First-principles data

Q: What does SCAN give for fcc palladium?
A: The mean atomic volume is 14.8 A^3/atom.
In experiments on it, the volume is 14.71 Å³/atom (diffraction).

Task: estimate the PET-OMAD-S (machine-learned potential) result for zinc-blende zirconium(IV) carbide in F-43m, #216.
Answer: mean atomic volume 16.1 A^3/atom
Measurements on ZrC (Fm-3m) find a volume of 12.98 Å³/atom (298 K, diffraction).